{"formula": "orthorhombic MgZnO2", "sg": "No. 25", "xc": "PET-OMAD-S (machine-learned potential)", "V/N [Å³/atom]": 10}
{"formula": "tetragonal VTaO4", "sg": "No. 109", "xc": "PET-OMat-S (machine-learned potential)", "V/N [Å³/atom]": 12}
{"formula": "orthorhombic AlGaAsP", "sg": "No. 25", "xc": "HSE06@PBE", "computed electronic band gap [eV]": 2.1}
{"formula": "orthorhombic AuZnGa4", "sg": "No. 31", "xc": "PBE+D4", "computed electronic band gap [eV]": 0.0}
{"formula": "monoclinic InGa2Al3N6", "sg": "No. 8", "xc": "DFT (PBE)", "remark": "doubtful", "hole effective mass mh* harmonically averaged over directions [m_0]": 0.680}
{"formula": "Si3Ge2Sn", "sg": "P3m1", "xc": "DFT (LDA)", "E_f [eV per atom]": 0.1}
{"formula": "PtAgPb", "sg": "Imma", "case": "+1.5% shear strain between [010] and [100]", "xc": "DFT (PBE)", "electronic density of states near the Fermi level (within about 0.2 eV) [states/eV per atom]": 0.657, "strain energy per atom [meV atom⁻¹]": 0.203, "τ_shear [GPa]": 0.209}
{"formula": "CdI2", "case": "free-standing 2D crystal, strained -2% along both in-plane axes", "xc": "DFT (LDA)", "IP [eV]": 6.2}
{"formula": "trigonal Pb2Bi2Se5", "sg": "No. 164", "case": "+2% equibiaxial strain in (0001), other strain components zero", "xc": "HSE06@PBE", "computed electronic band gap [eV]": 0.9}
{"formula": "hcp Ir", "sg": "P63/mmc", "xc": "DFT (LDA)", "electronic density of states near the Fermi level (within about 0.2 eV) [states/eV per atom]": 1.134}
{"formula": "fluorite CdF2", "experimental value": "highest zone-centre phonon 315 cm⁻¹ (300 K, Raman scattering)", "xc": "DFT (PBEsol)", "remark": "without LO-TO splitting", "highest phonon wavenumber at q = 0 (without LO–TO splitting) [cm-1]": 303}
{"formula": "Al4P3As", "sg": "Cm", "case": "-2.4% uniaxial strain along [010]", "xc": "GLLB-SC", "computed electronic band gap [eV]": 2.2}